Computed values

formula & symmetry & case & theory & remark & result & expt. \\
\hline
Ti$_5$NbC$_6$ & P$\bar{3}$m1 & +3% [0001] uniaxial strain & r2SCAN+SOC & - & DOS near E$_F$ (about ±0.4 eV) 0.209 states/eV per atom; energy relative to the unstrained structure 13.75 meV per atom; stress along the uniaxial loading direction (positive for tension) 14.04 GPa & - \\
PtHfS$_4$ & P$\bar{3}$m1 & biaxially strained by +2% in the (0001) plane & SCAN & - & calculated E$_g$ (direct) 1.562 eV & - \\
Al$_3$Ti & Pmmm & - & DFT-PBEsol & doubtful & mean magnitude of the group velocity on the Fermi surface 3.798 10⁵ m/s & - \\
TlYSe$_2$ & P6$_3$/mmc & - & DFT-r2SCAN & without LO-TO splitting & maximum zone-center phonon frequency (no LO-TO splitting) 230 cm-1 & - \\
VLaNaO$_4$ & P4/nmm & -2.25% [001] uniaxial strain & DFT-PBEsol & not the ground state & magnetic moment 0.11 Bohr magnetons per atom & - \\
TlNaCs$_2$F$_6$ & Fm$\bar{3}$m & - & GAM & - & lowest zone-centre optic mode frequency (negative when imaginary) 59.15 cm-1; average ε$_∞$ 2.358; direction-averaged n(0) 1.536; optical anisotropy Δn (n$_e$ − n$_o$) 0.000 & - \\
YTeBr & Pmmn & - & DFT (LDA) & - & hole conductivity effective mass (directional harmonic mean) 0.415 m_0; Voigt–Reuss–Hill shear modulus 10.28 GPa; aggregate Young's modulus Y (VRH) 27.43 GPa; Poisson's ratio (Voigt–Reuss–Hill average) 0.334 & - \\
Sr6As3I2Cl & C2/m & - & DFT-HSE06 & - & calculated VBM–CBM gap 2.16 eV & - \\
SiGe & I212121 & - & DFT-PBEsol & - & lowest zone-centre optic mode frequency (negative when imaginary) 93.64 cm-1; average κ$_L$ at 300 K 32.48 W m⁻¹ K⁻¹; mean κ$_{lat}$ of the monoisotopic crystal at T = 300 K 36.29 W m⁻¹ K⁻¹ & - \\
HgGa2S2Se2 & C2 & at 1 GPa & DFT-r2SCAN & - & lowest zone-centre optic mode frequency (negative when imaginary) 47.73 cm-1; average ε$_∞$ 6.833; direction-averaged n(0) 2.614 & - \\
AuSr$_2$LiO$_4$ & P4/mmm & - & DFT-PBEsol & - & elastic constant C$_{13}$ 32.59 GPa; elastic constant C$_{33}$ 163.9 GPa; elastic constant C$_{44}$ 38.26 GPa; Poisson's ratio (Voigt–Reuss–Hill average) 0.279; polycrystalline P-wave velocity 4.924 km/s; speed of sound (shear waves, polycrystal) 2.725 km/s & - \\
ZnLaGe & P6/mmm & - & DFT-PBEsol & - & elastic constant C$_{33}$ 76.79 GPa; elastic constant C$_{44}$ 42.04 GPa; direction-averaged Drude plasma frequency 3.749 eV; ω$_p$ (basal plane) 3.795 eV; ħω_p,c 3.655 eV; ρ$_{0λ}$ averaged over transport directions 16.98 10⁻¹⁶ Ω m² & - \\
ZrO2 & P42/nmc & +4.5% shear strain between [100] and [001] & rigid-ion Morse (force field) & doubtful & energy relative to the unstrained structure 7.726 meV per atom; shear stress τ 4.982 GPa & - \\
ordered Cd$_{0.75}$Hg$_{0.25}$S$_{0.5}$Se$_{0.5}$ & R3m & [0001], [11$\bar{2}$0] shear strain component = +1.12% & DFT (LDA) & - & energy relative to the unstrained structure 0.146 meV per atom; shear stress τ 0.160 GPa & - \\
AgInSn & Ima2 & - & PET-OMat-S (machine-learned potential) & - & E$_{form}$ -0.04 eV atom⁻¹ & - \\
WTiBaO$_6$ & P312 & - & DFT-HSE06 & - & calculated E$_g$ (direct) 4.794 eV; hole conductivity effective mass (directional harmonic mean) 1.034 m_0; Voigt–Reuss–Hill shear modulus 39.16 GPa; aggregate Young's modulus Y (VRH) 103.8 GPa; elastic constant C$_{11}$ 222.0 GPa; elastic constant C$_{12}$ 115.8 GPa & - \\
TiN & P-62m & - & SCAN & - & mean atomic volume 10.5 Å^3/atom & TiN (Fm-3m): volume 9.49 Å³/atom (diffraction) \\
Au$_5$Cr & C2/m & - & HISS & not the ground state & mean atomic volume 17.4 Å^3/atom & - \\
AlRbCs$_2$Cl$_6$ & Fm$\bar{3}$m & - & DFT-r2SCAN & - & average ε$_∞$ 2.545; direction-averaged n(0) 1.595; optical anisotropy Δn (n$_e$ − n$_o$) 0.000 & - \\
ordered BaSe$_{0.75}$Te$_{0.25}$ & I4/mmm & -0.5% [110] uniaxial strain & DFT-PBEsol & - & static ε$_r$ 14.5 & - \\
ordered SbGaS$_{2.5}$Se$_{0.5}$ & C2 & - & mBJ & doubtful & effective mass of electrons 0.89 m_0 & - \\
delta-Ni$_2$Al$_3$ & P$\bar{3}$m1 & -2% [11$\bar{2}$0] uniaxial strain & DFT-r2SCAN & - & calculated VBM–CBM gap 0.00 eV & - \\
P$_4$Te$_3$ & R$\bar{3}$m & - & DFT-PBEsol & - & bulk modulus K 65 GPa & - \\
NbAlO$_4$ & Pnc2 & +0.8% [100] uniaxial strain & SevenNet-0 (machine-learned potential) & - & mean atomic volume 10.5 Å^3/atom & - \\